DFT results

At the DFT-PBEsol level, Tl₂S (space group R3, #146) shows a calculated electronic band gap of 0.8 eV. In the lab, it shows a band gap of 1.12 eV (anti-CdI2-type superstructure, optical absorption). At the LC-ωPBE level, Cd₁₂Ge₁₇B₈O₅₈ (space group P4̄, #81) (using the r²SCAN-relaxed structure) shows a calculated electronic band gap of 9.4 eV. In experiments on Cd12Ge17B8O58 (phase not stated), the band gap is 4.27 eV (powder). At the HSEsol level, DyAs (space group Fm3̄m, #225) (remark: 4f levels left out) shows a calculated electronic band gap of 0.0 eV. At the revPBE+D3 level, Y₂Mo₄O₁₅ (space group P2₁/c, #14) (remark: D3 may have made this false) shows a calculated electronic band gap of 3.4 eV. Experimentally, it has an optical gap of 3.5 eV (roughly, from a Tauc plot for an indirect gap, at an unstated temperature, by diffuse reflectance, on a powder).